GGA-PBEsol predicts that silver substituting for potassium (Ag_K) in NaCl-type KI (substitution level 1/16) has a calculated max. energy gap near E_F of 3.122 eV and a calculated energy gap between occupied and unoccupied states of 3.122 eV. In experiments on undoped KI (rock salt, Fm-3m), the band gap is 6.34 eV (mostly low-temperature values).
GGA-PBEsol gives Rh2MnO4 (Fd-3m) a calculated max. energy gap near E_F of 0.600 eV and a calculated energy gap between occupied and unoccupied states of 0.600 eV.
r2SCAN+D4 gives bismuth substituting for zinc (Bi_Zn) in ZnCdMg2O4 (Pmm2) (substitution level 1/4) a calculated max. energy gap near E_F of 2.099 eV and a calculated energy gap between occupied and unoccupied states of 0.000 eV.
PBEsol+D3(BJ) gives BeO (P42/mnm) a calculated max. energy gap near E_F of 7.065 eV and a calculated energy gap between occupied and unoccupied states of 7.065 eV. When BeO (P63mc) is measured, the band gap is 10.4 eV.
r2SCAN0 predicts that neutral antisite gallium on the aluminum sublattice (Ga_Al) in ordered Ga0.75Al0.25As (P3m1) (supercell of 32 atoms) has a calculated max. energy gap near E_F of 2.363 eV and a calculated energy gap between occupied and unoccupied states of 2.363 eV. As measured, Ga0.75Al0.25As (alloy, F-43m) has a band gap of 1.81 eV (film, 300 K, direct, reflectivity).
HSE predicts that manganese substituting for zinc (Mn_Zn) in ZnCd2S3 (P3m1) (substitution level 1/4) has a calculated max. energy gap near E_F of 2.221 eV, a calculated energy gap between occupied and unoccupied states of 2.221 eV, a net spin magnetic moment per cell of 5 μ_B and a max. atomic spin moment m_s of 4.480 μ_B.
HSE predicts that Ti2SrBaO6 (R3m) has a calculated max. energy gap near E_F of 3.625 eV and a calculated energy gap between occupied and unoccupied states of 3.625 eV. In experiments on Ba0.5Sr0.5TiO3 (alloy, Pm-3m), the optical gap is 3.96 eV (film).
r2SCAN+rVV10 gives WMo3Se8 (Pmm2) a calculated max. energy gap near E_F of 0.994 eV and a calculated energy gap between occupied and unoccupied states of 0.994 eV.
GGA-PBE gives a neutral native sulfur interstitial (S_i) in cubic Na2S (supercell of 48 atoms) a calculated max. energy gap near E_F of 2.015 eV and a calculated energy gap between occupied and unoccupied states of 2.015 eV.
PBE0@PBE predicts that CdMgPCl (I2_12_12_1) has a calculated max. energy gap near E_F of 3.192 eV and a calculated energy gap between occupied and unoccupied states of 3.192 eV.
LDA predicts that a neutral Zn vacancy in smithsonite (ZnCO3) (R-3c) (40-atom cell) (remark: doubtful: the moment doesn't fit the electron count, so bands are partly filled on this k-mesh) has a calculated max. energy gap near E_F of 3.791 eV and a calculated energy gap between occupied and unoccupied states of 0.000 eV.
HSE predicts that willemite-II Si3N4 (I-43d) has a calculated max. energy gap near E_F of 5.562 eV and a calculated energy gap between occupied and unoccupied states of 5.562 eV. When Si3N4 (c (cubic), Fd-3m) is measured, the band gap is 4.8 eV.
r²SCAN gives a neutral gallium vacancy (V_Ga) (site 2 of 2) in Ga2InScO6 (R3) (supercell of 40 atoms) a calculated max. energy gap near E_F of 2.808 eV and a calculated energy gap between occupied and unoccupied states of 0.607 eV.
GGA-PBE gives a 2D form of ordered Sb2S0.5Se2.5 a calculated max. energy gap near E_F of 0.489 eV and a calculated energy gap between occupied and unoccupied states of 0.489 eV.
rSCAN predicts that a neutral aluminum vacancy (V_Al) (site 2 of 2) in Al2B3N5 (R3m) (supercell of 40 atoms) (remark: doubtful: the moment doesn't fit the electron count, so bands are partly filled on this k-mesh) has a calculated max. energy gap near E_F of 2.031 eV and a calculated energy gap between occupied and unoccupied states of 0.000 eV.
HSE06@PBE predicts that neutral antisite sulfur on the selenium sublattice (S_Se) (site 2 of 5) in Zn3Cd3SSe5 (P3m1) (supercell of 36 atoms) has a calculated max. energy gap near E_F of 1.566 eV and a calculated energy gap between occupied and unoccupied states of 1.566 eV.
HSE gives double perovskite WCa3O6 a calculated max. energy gap near E_F of 4.241 eV and a calculated energy gap between occupied and unoccupied states of 4.241 eV. Experiment gives WCa3O6 (P21/c) a band gap of 3.6 eV (powder, diffuse reflectance).
GGA-PBEsol predicts that zinc substituting for gallium (Zn_Ga) in Al5GaN6 (P3m1) (substitution level 1/4) has a calculated max. energy gap near E_F of 3.186 eV and a calculated energy gap between occupied and unoccupied states of 0.000 eV.
GGA-PBE gives silicon substituting for boron (Si_B) in AlBAs2 (P-4m2) (25% Si doping) a calculated max. energy gap near E_F of 0.506 eV and a calculated energy gap between occupied and unoccupied states of 0.000 eV.
HSE06@PBE predicts that neutral antisite sulfur on the selenium sublattice (S_Se) (next to 1 Hf and 2 Pt) in PtHfS2Se2 (Pm) (supercell of 24 atoms) has a calculated max. energy gap near E_F of 1.065 eV and a calculated energy gap between occupied and unoccupied states of 1.065 eV.
HSE06@PBE predicts that chalcopyrite AlAgS2 (I-42d) has a calculated max. energy gap near E_F of 3.038 eV and a calculated energy gap between occupied and unoccupied states of 3.038 eV. Measurements on AlAgS2 (I-42d) find a band gap of 3.13 eV (chalcopyrite).
PBE+D3(BJ) predicts that ordered Si0.5Ge2.5N4 (Pm) has a calculated max. energy gap near E_F of 2.299 eV and a calculated energy gap between occupied and unoccupied states of 2.299 eV.
GFN1-xTB (tight binding) gives As substituting for S (site 2 of 3) in W2S3Se (P-3m1) (4.17% As) a calculated max. energy gap near E_F of 0.508 eV and a calculated energy gap between occupied and unoccupied states of 0.000 eV.
HSE predicts that ZrO2 (Ccce) (under +1.5% of biaxial strain in the (110) plane) has a calculated max. energy gap near E_F of 5.656 eV and a calculated energy gap between occupied and unoccupied states of 5.656 eV. As measured, unstrained ZrO2 (phase not stated) has a band gap of 5.8 eV.
r2SCAN+rVV10 gives Cd substituting for Al in ScGaAlInO6 (R3) (1 in 4) a calculated max. energy gap near E_F of 3.245 eV and a calculated energy gap between occupied and unoccupied states of 0.000 eV.
HSE06@PBE gives a neutral oxygen vacancy (V_O) (next to 1 Ge and 2 Mg) in MgGeO3 (C2/m) (supercell of 30 atoms) a calculated max. energy gap near E_F of 4.032 eV and a calculated energy gap between occupied and unoccupied states of 4.032 eV. Experimentally, undoped MgGeO3 (Pbca) has an optical gap of 5.68 eV (polycrystal, 295 K, diffuse reflectance).
HSE gives a neutral Ge interstitial in Sn2Si3Ge5 (C2) (30-atom cell) a calculated max. energy gap near E_F of 0.805 eV.
PBE0@PBE gives Mo substituting for W in WTeO6 (R-3) (under +1% of biaxial strain in the (0001) plane (on the ordered crystal's own axes), 1 in 4) a calculated max. energy gap near E_F of 3.537 eV and a calculated energy gap between occupied and unoccupied states of 3.537 eV.
r²SCAN predicts that bromine substituting for sulfur (Br_S) in Ga2In2SSe3 (P3m1) (substitution level 1/4) (remark: doubtful: the moment doesn't fit the electron count, so bands are partly filled on this k-mesh) has a calculated max. energy gap near E_F of 0.350 eV and a calculated energy gap between occupied and unoccupied states of 0.000 eV.
HSE06@PBE predicts that selenium substituting for chlorine (Se_Cl) in α-BeCl2 (Ibam) (5% Se doping) has a calculated max. energy gap near E_F of 4.330 eV, a calculated energy gap between occupied and unoccupied states of 2.292 eV, a net spin magnetic moment per cell of 1 μ_B and a max. atomic spin moment m_s of 0.370 μ_B.
GGA-PBEsol gives CaF2 (I4/mmm) (ε_biaxial = +1.5%, strain plane (001)) a calculated max. energy gap near E_F of 6.980 eV and a calculated energy gap between occupied and unoccupied states of 6.980 eV. In the lab, unstrained CaF2 (Fm-3m) shows a band gap of 12.0 eV (approximate value).
PBE+D3 gives P substituting for Se (next to 3 Ga) in InGaSe2 (P63mc) (under -1.5% of biaxial strain in the (0001) plane, 25% P) a calculated max. energy gap near E_F of 0.207 eV and a calculated energy gap between occupied and unoccupied states of 0.000 eV.